{"compound": "Ti5In11", "space_group": "P4mm", "method": "DFT (r2SCAN)", "DOS within ~0.4 eV of E_F [states/eV per atom]": 0.502}
{"compound": "C15 NbCo2", "space_group": "Fd-3m", "system": "Ti dopant on a Co site (Ti_Co), on 1 of 16 sublattice sites", "method": "DFT (LDA)", "substitution energy [eV]": -0.25}
{"compound": "Fe13Co2Ni", "space_group": "P4/mmm", "system": "Pd substituting for Co (site 1 of 2), 1 in 4", "method": "DFT (r2SCAN)", "substitution energy [eV]": 0.45}
{"compound": "Ba2PbF6", "space_group": "Immm", "system": "(001) surface, 19.2 Å film", "method": "PBEsol+D3(BJ)", "E_vac − E_VBM [eV]": 5.24}
{"compound": "CsAlTe2", "space_group": "I4/mcm", "system": "(100) surface, 13.4 Å film", "method": "rVV10", "remark": "doubtful: it includes the strain energy of another functional's geometry", "surface energy [J/m²]": 0.31}
{"compound": "lanthanum nickel silicide La3NiSi3", "space_group": "Imm2", "system": "(010) surface, slab thickness = 10.8 Å", "method": "EV93", "WF [eV]": 3.21}
{"compound": "zirconium oxide Zr3O", "space_group": "R-3c", "system": "(10-10) surface, slab thickness = 8.1 Å", "method": "hybrid DFT (HSE06)", "WF [eV]": 3.10}
{"compound": "ZB indium(III) phosphide", "system": "neutral In vacancy defect (Vac_In), 32-site supercell", "method": "DFT (PBEsol)", "remark": "doubtful: the moment doesn't fit the electron count, so bands are partly filled on this k-mesh", "cell spin magnetic moment [μB]": 1.889, "highest spin magnetic moment among all atomic sites [μB]": 0.183}
{"compound": "Mg2Si", "space_group": "Fm-3m", "system": "Zr substituting for Mg, 2.5% Zr", "method": "DFT (r2SCAN)", "remark": "doubtful: the moment doesn't fit the electron count, so bands are partly filled on this k-mesh", "theoretical width of the largest electronic gap close to E_F [eV]": 0.515, "theoretical energy gap between occupied and unoccupied states [eV]": 0.000, "expt.": "undoped Mg2Si (cubic, Fm-3m): band gap 0.77 eV"}
{"compound": "Au7GaSn2Sb2", "space_group": "I4/mmm", "system": "neutral Ga-on-Sn antisite, 24-atom cell, from the pure elements", "method": "PET-OMat-S (machine-learned potential)", "E_form [eV]": -0.08}
{"compound": "Mg-Zr-Co compound MgZr3Co2", "space_group": "P4/mmm", "system": "(110) surface, slab thickness = 4.3 Å", "method": "DFT (r2SCAN)", "remark": "doubtful: it includes the strain energy of another functional's geometry", "surface energy [J/m²]": 1.42}
{"compound": "Ti-Cu-Al compound Ti2CuAl", "space_group": "P3m1", "system": "Zn dopant on an Al site (Zn_Al) (next to 6 Al, 3 Cu and 3 Ti), on 1 of 8 sublattice sites", "method": "BEEF-vdW", "DOS within ~0.4 eV of E_F [states/eV per atom]": 0.928}
{"compound": "(11-20) In2Al2N3P surface", "space_group": "P3m1", "system": "slab thickness = 5.1 Å", "method": "DFT (r2SCAN)", "EA [eV]": 4.18}
{"compound": "ordered Mg0.25Cd0.5Hg0.25Te", "space_group": "Pm", "system": "S dopant on a Te site (S_Te) (next to 1 Cd, 2 Hg and 1 Mg), on 1 of 16 sublattice sites", "method": "DFT (r2SCAN)", "substitution energy [eV]": -0.27}
{"compound": "sodium hexafluoroiridate(IV) (Na2IrF6)", "space_group": "P-31m", "system": "neutral Na vacancy defect (Vac_Na), 27-site supercell", "method": "r2SCAN+D3(BJ)-ATM", "cell spin magnetic moment [μB]": 4, "highest spin magnetic moment among all atomic sites [μB]": 0.744}
{"compound": "Sr-Ag-Zn-Ga compound Sr2AgZn4Ga3", "space_group": "C222", "system": "Hg dopant on a Ga site (Hg_Ga) (5-fold site), on 1 of 9 sublattice sites", "method": "DFT (PBEsol)", "DOS within ~0.4 eV of E_F [states/eV per atom]": 0.420}
{"compound": "strontium peroxide (SrO2)", "space_group": "Cmcm", "system": "Ba dopant on a Sr site (Ba_Sr), Ba doping level: 25%", "method": "evGW@r2SCAN", "theoretical width of the largest electronic gap close to E_F [eV]": 6.029, "theoretical energy gap between occupied and unoccupied states [eV]": 6.029}
{"compound": "Mo-Ir compound Mo3Ir", "space_group": "Pm-3n", "system": "Hf dopant on a Mo site (Hf_Mo), Hf doping level: 4.17%", "method": "hybrid DFT (HSE06)", "remark": "doubtful", "DOS within ~0.4 eV of E_F [states/eV per atom]": 0.813}
{"compound": "hcp calcium", "method": "r2SCAN+D4", "theoretical band gap E_g [eV]": 0.00, "expt.": "Ca (Fm-3m): band gap 0 eV (a metal, no gap)"}
{"compound": "Au-Ag-In compound Au8AgIn2", "space_group": "Immm", "method": "PET-MAD-S 1.6 (machine-learned potential)", "remark": "without LO-TO splitting", "highest phonon wavenumber at q = 0 (without LO–TO splitting) [cm⁻¹]": 140}
{"compound": "Cd3Se2Te", "space_group": "Imm2", "system": "S dopant on a Se site (S_Se), on 1 of 10 sublattice sites", "method": "DFT (LDA)", "remark": "doubtful: it includes the strain energy of another functional's geometry", "substitution energy [eV]": -0.23}
{"compound": "zinc platinum silicide ZnPt17Si9", "space_group": "Cm", "method": "vdW-DF-cx", "DOS within ~0.4 eV of E_F [states/eV per atom]": 0.140}
{"compound": "Mn3Rh", "system": "(111) film, about 8 Å thick", "method": "rVV10", "DOS within ~0.2 eV of E_F [states/eV per atom]": 1.370}
{"compound": "hafnium molybdenum germanide Hf2Mo3Ge4", "space_group": "P21/c", "system": "(010) surface, slab thickness = 10.2 Å", "method": "HISS", "remark": "doubtful: it includes the strain energy of another functional's geometry", "surface energy [J/m²]": 1.92}
{"compound": "Li2CdSiO4", "space_group": "Pmn21", "system": "In substituting for Si, 1 in 4", "method": "DFT (r2SCAN)", "cell spin magnetic moment [μB]": 1, "highest spin magnetic moment among all atomic sites [μB]": 0.299}
{"compound": "Ti-Ni compound TiNi8", "space_group": "I4/mmm", "system": "(100) surface, slab thickness = 7.4 Å", "method": "DFT (r2SCAN)", "net magnetic moment μ [μ_B/atom]": 0.50}
{"compound": "V-Mn-Zn compound VMn2Zn", "space_group": "P4/mmm", "system": "neutral Zn on the vanadium site (Zn_V), vs. pure elements, 32 atoms/cell", "method": "MACE-MPA-0 (machine-learned potential)", "E_form [eV]": 0.74}
{"compound": "Cs2Cd2SPo2", "space_group": "C2/m", "system": "neutral Cd self-interstitial (Cd_i), vs. pure elements, 28 atoms/cell", "method": "optB88-vdW", "remark": "doubtful: it includes the strain energy of another functional's geometry", "E_form [eV]": 1.09}
{"compound": "Nb-Cr-Pt compound Nb2CrPt9", "space_group": "P4/mmm", "system": "neutral Nb vacancy defect (Vac_Nb), vs. pure elements, 24 atoms/cell", "method": "PET-OMat-S (machine-learned potential)", "E_form [eV]": 2.31}
{"compound": "cobalt selenide Co9Se8", "space_group": "I4/mmm", "method": "DFT (r2SCAN)", "DOS within ~0.4 eV of E_F [states/eV per atom]": 0.509}
{"compound": "ytterbium iron germanide YbFe4Ge2", "space_group": "P42/mnm", "system": "(100) surface, slab thickness = 7.1 Å", "method": "DFT (r2SCAN)", "remark": "4f moments left out", "net magnetic moment μ [μ_B/atom]": 1.31}
{"compound": "Sc-Hf-Al compound ScHf2Al9", "space_group": "P4/mmm", "system": "Ga dopant on an Al site (Ga_Al) (site 4 of 4), on 1 of 36 sublattice sites", "method": "mBEEF", "DOS within ~0.4 eV of E_F [states/eV per atom]": 0.354}